Simulation summary

## Al4PAs3 (space group P-43m), uniaxial strain ε = -2% along [001]
GW (G₀W₀@PBE) results
calculated band gap: 1.74 eV

## PbZnGeSe4 (space group I-4)
HSE06@PBE results
calculated band gap: 1.13 eV

## Ga3Se2S, sheet, -1.5% biaxial strain in its plane
HSE06@PBE results
calculated band gap: 3.11 eV

## SrMg2As2 (space group P-3m1)
HSE06 hybrid DFT results
calculated band gap: 1.96 eV

## shandite Co3InSnS2
DFT (PBE) results
calculated band gap: 0.20 eV

## Cu6MgO4 (space group P63mc)
DFT (PBE) results
calculated band gap: 0.00 eV

## hexagonal InGaO3 (space group P63/mmc)
DFT (PBE) results
calculated band gap: 1.59 eV
measured: InGaO3 (β-Ga2O3 type, C2/m): band gap 3.3 eV (approximate)

## HfSn3S3Se5 (space group Pm), (001) biaxial strain, ε = -2.25%
r2SCAN0 results
calculated band gap: 0.00 eV

## W3MoTe8 (space group Pm), at 1 GPa
PBE+D3(BJ) results
calculated band gap: 0.00 eV

## Mg3Al4 (space group C2/m)
rev-vdW-DF2 results
calculated band gap: 0.00 eV

## Al4SbPAs2 (space group Pm), uniaxial strain ε = -0.75% along [001]
HSE06@PBE results
calculated band gap: 1.27 eV

## PbCaHf2O6 (space group P4/mmm), at 3 GPa
DFT (PBEsol) results
calculated band gap: 3.23 eV

## anatase-type ZrO2 (space group I41/amd)
HSE06@PBE results
calculated band gap: 5.83 eV
measured: ZrO2 (P21/c): band gap 5.3 eV

## CdZnSe2 (space group P3m1)
DFT-LDA results
calculated band gap: 0.76 eV
measured: CdZnSe2 (alloy, F-43m): band gap 2.1 eV (experimental value quoted from Adachi's 2009 compilation)

## Sr2FeVO6 (space group P4/mmm), cell parameters taken from Ca2FeVO6
DFT (PBEsol) results
calculated band gap: 0.00 eV

## Li2TaNbO6 (space group R-3), ε = +4.5% along [0001], all other strain components zero
HSE06@PBE results
calculated band gap: 4.49 eV

## quartz (SiO2) (space group P3221)
DFT (PBEsol) results
calculated band gap: 5.85 eV
measured: band gap 9.0 eV (quartz, approximate)

## SrHF (space group F-43m), (001) biaxial strain, ε = -0.75%
AM05 results
calculated band gap: 4.51 eV

## P2S3 (space group Pnma), cell parameters taken from P2Se3
HSE06@PBE results
calculated band gap: 1.23 eV

## Bi3SbTe6 (space group Pm)
HSEsol results
calculated band gap: 0.42 eV

## B2 RhAl, at 5 GPa
rSCAN results
calculated band gap: 0.00 eV

## monoclinic MnSb2S4, (001) biaxial strain, ε = -0.75%
r2SCAN+rVV10 results
calculated band gap: 1.02 eV
measured: unstrained MnSb2S4 (phase not stated): band gap 1.0 eV (600 to 750 K, thermal gap, electrical conductivity)

## Mg2SnSiN4 (space group I-4)
PBEsol+D3(BJ) results
calculated band gap: 2.16 eV

## LiBiO3 (space group R-3)
r2SCAN0 results
calculated band gap: 3.62 eV
measured: LiBiO3 (Pccn): optical gap 1.8 eV (diffuse reflectance)